Simulation summary

compound  symmetry  method  remark  maximum zone-center phonon frequency (no LO-TO splitting) [1/cm]  experiment
Tl5TiF9  Pmc21  r2SCAN  without LO-TO splitting  587  -
Sn3GeS4  R3  r²SCANh  without LO-TO splitting  291  -
barium tellurite  R3c, no. 161  r2SCAN  without LO-TO splitting  734  BaTeO3 (P21/m): highest zone-centre phonon 750 cm⁻¹ (infrared absorption)
Ba2InUS6  P2_1/c, no. 14  r2SCAN  without LO-TO splitting  381  -
Sr2TiGeO6  Fm-3m  PBE0  without LO-TO splitting  845  -
Lu2GeO5  Pnnm, no. 58  r²SCANh  without LO-TO splitting  874  -
rubidium phosphate  Pnma, no. 62  r2SCAN  without LO-TO splitting  1030  -
Pb2Te3  C2/c, no. 15  r²SCAN+rVV10  without LO-TO splitting  164  -
monoclinic WO3  P21/c  r2SCAN  without LO-TO splitting  1075  -
BaSr3Mn4O12  Im-3m  r²SCAN+U  without LO-TO splitting  730  -
CdIn3AsSe4  C222_1, no. 20  r²SCAN+rVV10  without LO-TO splitting  243  -
thallium indium disulfide  R-3m, no. 166  r2SCAN  without LO-TO splitting  279  -
Na5Mn2AlF12  P2_1/c, no. 14  r²SCAN+U  without LO-TO splitting  628  -
Ba2Zr7O16  R-3, no. 148  r2SCAN  without LO-TO splitting  758  -
K2LiTaSe2S2  Fmm2, no. 42  r²SCAN+rVV10  without LO-TO splitting  423  -
CaTi2O5  Pbam, no. 55  r²SCANh  without LO-TO splitting  862  -
LaBiV2O8  I-4, no. 82  r2SCAN  without LO-TO splitting  839  -
Si17C18  Cm, no. 8  r2SCAN  without LO-TO splitting  967  -
Ba2Si5O12  P2_13, no. 198  r²SCAN0  without LO-TO splitting  1166  -
Zn4ZrTi3N8  P3m1, no. 156  r²SCANh  without LO-TO splitting  722  -
bismuth pyrotitanate  P2_1, no. 4  r²SCANh  without LO-TO splitting  842  -
iron(III) tantalate  I4_1md, no. 109  r²SCAN+U  without LO-TO splitting  852  -
alpha-aluminum fluoride  -  r2SCAN  without LO-TO splitting  700  -
rhombohedral perovskite barium cerate  -  r²SCANh  without LO-TO splitting  701  -
Sr2Zr7O16  R-3, no. 148  r2SCAN  without LO-TO splitting  774  -
YAl2N3  Cmc21  r2SCAN  without LO-TO splitting  757  -
KNa4(CN2)2(N3)  C2/m  r2SCAN  without LO-TO splitting  2164  -
KSiAsTe  Pca2_1, no. 29  r2SCAN  without LO-TO splitting  405  -
Ba2Cd(BO3)2  Ccce, no. 68  r²SCAN0  without LO-TO splitting  1403  -
LuCdF5  P21/c  PBE0  without LO-TO splitting  488  -
CdGa18P18S  P1, no. 1  r²SCANh  without LO-TO splitting  404  -
Li2ZnS2  P3m1, no. 156  r2SCAN  without LO-TO splitting  453  -